DFT results

Within DFT-PBEsol, AlGa3N4 [P3m1] is found to have an electron effective mass of 0.20 mₑ.

GaInO6Zn3 [R3m] ((0001)-plane biaxial strain: +1.2%) was studied in DFT-PBEsol (remark: doubtful: the differences between the cells may be largely numerical noise or rounding), where its electron effective mass equals 0.17 mₑ. Experiment gives unstrained GaInO6Zn3 (R-3m) an electron mass of 0.2 m_e (Seebeck coefficient against carrier density).

Within DFT-PBEsol, Ba2HfO6Pb [Cmmm] (in the unit cell of Sr2HfPbO6) is found to have an electron effective mass of 0.23 mₑ.

Al4MgO8Zn [F-43m] was studied in DFT-PBE, where its electron effective mass equals 0.35 mₑ.